* AgAl3Zr12 [P4/mmm, no. 123]: DFT (r2SCAN) lattice parameter along the a axis 4.380 Å, cell parameter along the c axis 17.55 Å
* Mg2WMoO6 [R3], Cl substituting for O (site 2 of 2), 1 in 24: DFT (r2SCAN) lattice parameter along the a axis 5.240 Å, cell parameter along the c axis 14.06 Å, average distance from the dopant site to its 4 nearest neighbors 2.457 Å, volume change per atom 1.861 %
* Hf2SSe7Ta2 [P3m1, no. 156]: r²SCAN+D3(BJ) lattice parameter along the a axis 3.606 Å, cell parameter along the c axis 24.72 Å
* CuHfMgNi [F-43m, no. 216], cadmium-for-copper substitution (Cd_Cu), 1 out of 8: DFT (r2SCAN) lattice parameter along the a axis 6.266 Å, average distance from the dopant site to its 8 nearest neighbors 2.801 Å, volume change per atom 1.874 %
* PdPt3Te8 [C2/m, no. 12], phosphorus-for-tellurium substitution (P_Te) (site 1 of 3), 1 out of 24: DFT (r2SCAN) lattice parameter along the a axis 10.86 Å, unit-cell edge length b 8.064 Å, cell parameter along the c axis 8.864 Å, average distance from the dopant site to its 3 nearest neighbors 2.446 Å, volume change per atom -0.564 %
* tetragonal C2Y, barium-for-yttrium substitution (Ba_Y), 1 out of 8: DFT (r2SCAN) lattice parameter along the a axis 3.756 Å, cell parameter along the c axis 6.293 Å, average distance from the dopant site to its 10 nearest neighbors 2.823 Å, volume change per atom 6.245 %
* ordered Sr1.25Ca0.75Si [Pm, no. 6], tin-for-silicon substitution (Sn_Si) (site 4 of 4), 1 out of 8: hybrid DFT (HSE06) lattice parameter along the a axis 8.167 Å, unit-cell edge length b 5.012 Å, cell parameter along the c axis 9.305 Å, average distance from the dopant site to its 9 nearest neighbors 3.386 Å, volume change per atom 1.934 %
* CN2Nb2Ta [P-6m2, no. 187], chlorine-for-nitrogen substitution (Cl_N) (next to 3 Nb and 3 Ta), 1 out of 16: DFT (r2SCAN) lattice parameter along the a axis 3.021 Å, cell parameter along the c axis 16.75 Å, average distance from the dopant site to its 6 nearest neighbors 2.384 Å, volume change per atom 2.104 %
* AgCNS [Pnnm]: hybrid DFT (HSE06) lattice parameter along the a axis 7.197 Å, unit-cell edge length b 11.47 Å, cell parameter along the c axis 4.271 Å; vs experiment: a = 7.043, b = 11.219, c = 4.083 Å (diffraction, on the paper's own axes)
* pyrochlore O7Pt2Tl2: DFT (r2SCAN) lattice parameter along the a axis 10.19 Å
* Ba2CuPPd6 [R-3m, no. 166]: DFT (r2SCAN) lattice parameter along the a axis 6.834 Å, cell parameter along the c axis 15.28 Å, volumetric mass density 8.125 g/cm^3, mean nearest-neighbour distance 2.531 Å, closest atom–atom distance 2.360 Å
* AgNaSe4Y2 [P2/m, no. 10], cobalt-for-silver substitution (Co_Ag), 1 out of 4: DFT (r2SCAN) lattice parameter along the a axis 7.175 Å, unit-cell edge length b 4.121 Å, cell parameter along the c axis 7.126 Å, average distance from the dopant site to its 6 nearest neighbors 2.818 Å, volume change per atom 0.075 %
* ordered ZrS1.75Se0.25 [P3m1, no. 156], tantalum-for-zirconium substitution (Ta_Zr) (site 2 of 4), 1 out of 12: r²SCAN+D3(BJ) lattice parameter along the a axis 3.656 Å, cell parameter along the c axis 23.55 Å, average distance from the dopant site to its 6 nearest neighbors 2.539 Å, volume change per atom -1.432 %
* CaPtSiGe2 [I4mm]: DFT (r2SCAN) lattice parameter along the a axis 4.378 Å, cell parameter along the c axis 9.913 Å, volumetric mass density 7.140 g/cm^3, mean nearest-neighbour distance 2.583 Å, closest atom–atom distance 2.326 Å
* AgBiP2S6 [P-1, no. 2]: DFT (r2SCAN) lattice parameter along the a axis 6.456 Å, unit-cell edge length b 7.348 Å, cell parameter along the c axis 9.812 Å; vs experiment: a = 6.383, b = 7.144, c = 9.537 Å (single crystal, 298 K, single-crystal X-ray diffraction, on the paper's own axes)
* CSi7 [C2/m]: DFT (r2SCAN) lattice parameter along the a axis 8.483 Å, unit-cell edge length b 4.786 Å, cell parameter along the c axis 8.278 Å, volumetric mass density 2.337 g/cm^3, mean nearest-neighbour distance 2.160 Å, angle between the a and c axes of the conventional cell 118.1 deg
* Ag2SnTe3 [Cc, no. 9]: DFT (r2SCAN) lattice parameter along the a axis 7.845 Å, unit-cell edge length b 13.76 Å, cell parameter along the c axis 7.876 Å
* ordered InTe0.5S0.5, ultrathin sheet: DFT (r2SCAN) lattice parameter along the a axis 4.123 Å, thickness between the outermost atoms 5.298 Å
* Au2Zn3 [P-3m1, no. 164], palladium-for-gold substitution (Pd_Au), 1 out of 18: DFT (r2SCAN) lattice parameter along the a axis 4.317 Å, cell parameter along the c axis 5.292 Å, average distance from the dopant site to its 11 nearest neighbors 2.700 Å, volume change per atom -0.376 %
* Mg2O4Si [Fddd, no. 70]: DFT (r2SCAN) lattice parameter along the a axis 5.827 Å, unit-cell edge length b 9.288 Å, cell parameter along the c axis 10.77 Å
* Mg4STe3 [Pmn21], Sb substituting for S, 1 in 4: DFT (r2SCAN) lattice parameter along the a axis 8.995 Å, unit-cell edge length b 7.714 Å, cell parameter along the c axis 7.251 Å, average distance from the dopant site to its 4 nearest neighbors 2.784 Å, volume change per atom 2.634 %
* Mo2RhTi2 [I4/mmm, no. 139], hafnium-for-molybdenum substitution (Hf_Mo), 1 out of 10: DFT (r2SCAN) lattice parameter along the a axis 3.130 Å, cell parameter along the c axis 15.79 Å, average distance from the dopant site to its 8 nearest neighbors 2.766 Å, volume change per atom 1.286 %
* Pd2TiV5 [P-4m2, no. 115], tantalum-for-titanium substitution (Ta_Ti), 1 out of 4: DFT (r2SCAN) lattice parameter along the a axis 4.818 Å, cell parameter along the c axis 4.853 Å, average distance from the dopant site to its 14 nearest neighbors 2.824 Å, volume change per atom 0.578 %
* ordered Mg1.5Zn4.5Al [Immm, no. 71]: DFT (r2SCAN) lattice parameter along the a axis 4.141 Å, unit-cell edge length b 9.473 Å, cell parameter along the c axis 11.71 Å, volumetric mass density 5.173 g/cm^3, mean nearest-neighbour distance 2.597 Å, closest atom–atom distance 2.458 Å